Calculated properties

intermetallic Mn<sub>5</sub>Co<sub>3</sub> (Im-3m) | r²SCAN | maximum atomic magnetic moment μ<sub>max</sub>: 3.30 Bohr magnetons | magnetization: 1.67 T | spin polarization ratio at the Fermi energy (absolute value): 43 % | energy of the lowest non-ferromagnetic order relative to the ferromagnetic state: -183 meV per magnetic atom
BaMn2As2 (I4/mmm) | r²SCAN | maximum atomic magnetic moment μ<sub>max</sub>: 3.94 Bohr magnetons | magnetization: 0.00 T | energy of the lowest non-ferromagnetic order relative to the ferromagnetic state: -439 meV per magnetic atom [expt.: ordered moment = 3.88 μB (tetragonal ThCr2Si2-type, for Mn, 10 K, neutron powder diffraction)]
intermetallic La<sub>8</sub>Hf<sub>15</sub>FeIr<sub>16</sub> (P-4m2) | r²SCAN | maximum atomic magnetic moment μ<sub>max</sub>: 3.19 Bohr magnetons | magnetization: 0.00 T | spin polarization ratio at the Fermi energy (absolute value): 0.00 % | energy of the lowest non-ferromagnetic order relative to the ferromagnetic state: -8 meV per magnetic atom
TiCoNi2 (P4/mmm) | r²SCAN | maximum atomic magnetic moment μ<sub>max</sub>: 0.95 Bohr magnetons | magnetization: 0.22 T | spin polarization ratio at the Fermi energy (absolute value): 87 % | energy of the lowest non-ferromagnetic order relative to the ferromagnetic state: 58 meV per magnetic atom
neptunium aluminum germanide NpAl<sub>2</sub>Ge (P4/mmm) | r²SCAN | maximum atomic magnetic moment μ<sub>max</sub>: 3.39 Bohr magnetons | magnetization: 0.00 T | spin polarization ratio at the Fermi energy (absolute value): 0.00 % | energy of the lowest non-ferromagnetic order relative to the ferromagnetic state: -142 meV per magnetic atom
strontium magnesium rhodium phosphide Sr<sub>7</sub>Mg<sub>16</sub>RhP<sub>16</sub> (Cm) | GGA-PBEsol (remark: the magnetic order is undecided) | maximum atomic magnetic moment μ<sub>max</sub>: 0.26 Bohr magnetons | magnetization: 0.01 T | spin polarization ratio at the Fermi energy (absolute value): 46 % | energy of the lowest non-ferromagnetic order relative to the ferromagnetic state: 1 meV per magnetic atom
iron titanium fluoride FeTi<sub>7</sub>F<sub>24</sub> (P-1) | r2SCAN+U | maximum atomic magnetic moment μ<sub>max</sub>: 3.48 Bohr magnetons | magnetization: 0.26 T | energy of the lowest non-ferromagnetic order relative to the ferromagnetic state: 2 meV per magnetic atom
Hf2Zr8MnBi5 (I422) | r²SCAN | maximum atomic magnetic moment μ<sub>max</sub>: 3.79 Bohr magnetons | magnetization: 0.00 T | spin polarization ratio at the Fermi energy (absolute value): 0.00 % | energy of the lowest non-ferromagnetic order relative to the ferromagnetic state: -25 meV per magnetic atom